{"compound": "BaAgGaGe2", "space_group": "I-4m2", "system": "Pb substituting for Ga, 1 in 5", "method": "DFT-r2SCAN", "lattice constant a [Å]": 4.698, "lattice constant c [Å]": 10.65, "mean distance from the doped site to its 4 nearest neighbours [Å]": 2.933, "change in volume per atom [%]": 2.774}
{"compound": "CdHgZnS3", "space_group": "#4", "method": "DFT-PBEsol", "remark": "without LO-TO splitting", "highest zone-center phonon frequency [cm⁻¹]": 315}
{"compound": "CoPt5", "space_group": "#123", "method": "DFT-HSE06", "remark": "doubtful: it includes the strain energy of another functional's geometry", "formation energy [eV per atom]": -0.21}
{"compound": "selenium(IV) oxide (SeO2)", "space_group": "#26", "method": "MACE-MPA-0+D3(BJ) (machine-learned potential)", "volume [Å³ per atom]": 14.8, "observed": "SeO2 (P42/mbc): volume 14.75 Å³/atom (286 K, diffraction)"}
{"compound": "ScAg3Al2", "space_group": "#194", "system": "point defect C_i^{0}, 36-atom cell", "method": "DFT-r2SCAN", "largest shift of a host atom [Å]": 0.361}
{"compound": "Ba3Zr2PbO9", "space_group": "P-3m1", "system": "Sc substituting for Zr, 1 in 6", "method": "DFT-r2SCAN", "lattice constant a [Å]": 5.978, "lattice constant c [Å]": 7.327, "mean distance from the doped site to its 6 nearest neighbours [Å]": 2.105, "change in volume per atom [%]": -0.042}
{"compound": "tetragonal palladium(II) sulfide", "system": "point defect Sb_S, 1 in 16", "method": "DFT-HSE06", "computed widest gap near the Fermi level [eV]": 0.480, "computed gap between filled and empty levels [eV]": 0.000, "observed": "PdS (P42/m): band gap 1.6 eV (approximate, n-type)"}
{"compound": "Zr4C2SbS", "space_group": "#187", "system": "point defect Sc_Zr (site 1 of 2), 1 in 16", "method": "DFT-HSE06", "substitution energy [eV]": -0.03}
{"compound": "Ga3Al3P4As2", "space_group": "#156", "system": "point defect V_P^{0} (site 1 of 4), 48-atom cell", "method": "DFT-HSE06", "remark": "doubtful", "computed widest gap near the Fermi level [eV]": 0.482, "net spin moment of the cell [μB]": 0.500, "largest spin moment on one atom [μB]": 0.060}
{"compound": "MgYCu", "space_group": "#57", "system": "point defect Al_Mg, 1 in 8", "method": "DFT-r2SCAN", "lattice constant a [Å]": 5.445, "lattice constant b [Å]": 8.146, "lattice constant c [Å]": 5.666, "mean distance from the doped site to its 6 nearest neighbours [Å]": 2.771, "change in volume per atom [%]": -1.373}
{"compound": "21R-silicon carbide", "space_group": "#160", "system": "point defect Bi_Si (site 2 of 7), 14.3% Bi", "method": "DD-RSH-CAM", "computed gap between filled and empty levels [eV]": 0.583, "net spin moment of the cell [μB]": 1, "largest spin moment on one atom [μB]": 0.487}
{"compound": "NbMo5Ir2", "space_group": "#115", "system": "point defect Ti_Mo (site 1 of 2), 1 in 20", "method": "PET-OMat-S (machine-learned potential)", "substitution energy [eV]": -1.04}
{"compound": "HfTiNbSi6", "space_group": "#8", "system": "point defect V_Si^{0} (next to 1 Nb, 5 Si and 4 Ti), 36-atom cell, from the pure elements", "method": "SevenNet-0 (machine-learned potential)", "formation energy [eV]": 0.84}
{"compound": "Ni2AuZn", "system": "slab model of the (100) surface, about 8 Å thick (on the ordered crystal's own axes), with Pt for the outermost Au", "method": "DFT-HSE06", "computed band gap [eV]": 0.00}
{"compound": "RuPt8", "space_group": "#139", "system": "(110)-oriented surface, 11.7 Å film", "method": "r2SCAN+SOC", "work function [eV]": 5.59}
{"compound": "NiAg2Al4", "space_group": "#107", "system": "(100)-oriented surface, 4.3 Å film", "method": "DFT-HSE06", "computed band gap [eV]": 0.00}
{"compound": "Sc6PAs5", "space_group": "C2/m", "system": "(010) surface, 11.4 Å film", "method": "HISS", "computed band gap [eV]": 0.00}
{"compound": "InGa4BAs6", "space_group": "Pm", "method": "DFT-PBEsol", "formation energy [eV per atom]": -0.13}
{"compound": "Sn6Sb2TeSe3", "space_group": "P-1", "system": "neutral Sb interstitial, 36-atom cell", "method": "DFT (LDA)", "density of states within about 0.4 eV of the Fermi level [states/eV per atom]": 0.347}
{"compound": "In3AlAs3Sb", "space_group": "#25", "system": "point defect V_Sb^{0}, 32-atom cell, from the pure elements", "method": "DFT-PBEsol", "formation energy [eV]": 2.75}
{"compound": "CaPtAl", "space_group": "#62", "system": "(100)-oriented surface, 3.5 Å film", "method": "HSEsol", "work function [eV]": 3.62}
{"compound": "palladium (Pd)", "space_group": "#166", "system": "(0001)-oriented surface, 20.4 Å film", "method": "DFT-PBEsol", "surface energy [J/m²]": 1.63, "observed": "Pd (fcc, Fm-3m): mean surface energy 2.1 J/m²"}
{"compound": "LaPtInGa2", "space_group": "P4/nmm", "system": "(100) surface, 4.4 Å film", "method": "HISS+SOC", "remark": "doubtful: it includes the strain energy of another functional's geometry", "surface energy [J/m²]": 1.13}
{"compound": "NbMo3Se6Te2", "space_group": "#1", "system": "point defect Sb_Se (site 1 of 6), 1 in 12", "method": "DFT (LDA)", "remark": "doubtful: it includes the strain energy of another functional's geometry", "substitution energy [eV]": 1.71}
{"compound": "SrPdSi3", "space_group": "#107", "method": "DFT-PBEsol", "volume [Å³ per atom]": 18.2}
{"compound": "Ti3Se4", "space_group": "#12", "system": "(010)-oriented surface, 5.2 Å film", "method": "optB88-vdW", "density of states within about 0.2 eV of the Fermi level [states/eV per atom]": 0.668}
{"compound": "NaAgF6", "space_group": "#148", "method": "B3LYP", "computed widest gap near the Fermi level [eV]": 3.763, "computed gap between filled and empty levels [eV]": 3.763}
{"compound": "Hf3Si2", "space_group": "P4/mbm", "system": "Er substituting for Hf (4-fold site), 8.33% Er", "method": "DFT-PBEsol", "density of states within about 0.4 eV of the Fermi level [states/eV per atom]": 0.853, "spin polarisation near the Fermi level [%]": -21.70, "net spin moment of the cell [μB]": 2.678, "largest spin moment on one atom [μB]": 2.661}
{"compound": "Zr5NbC6", "space_group": "#12", "system": "(010)-oriented surface, 4.9 Å film", "method": "DFT-HSE06", "density of states within about 0.2 eV of the Fermi level [states/eV per atom]": 0.330}
{"compound": "NiPtAgCuAl4", "space_group": "#25", "method": "PET-OMat-S (machine-learned potential)", "energy of mixing from Pt2AgCuAl4 and Ni2AgCuAl4 in the Pmm2 structure [meV/atom]": 12.79}
{"compound": "HfZr2Ag", "space_group": "#123", "method": "DFT (LDA)", "density of states within about 0.2 eV of the Fermi level [states/eV per atom]": 0.771}
{"compound": "MgCdZnSe3", "space_group": "Imm2", "method": "DFT-PBEsol", "hole mass (harmonic mean over directions) [m_e]": 0.298, "shear modulus (Hill average) [GPa]": 18.21, "Young's modulus (Hill average) [GPa]": 49.13, "Poisson's ratio (Hill average)": 0.349, "longitudinal speed of sound in a polycrystal [km/s]": 4.052}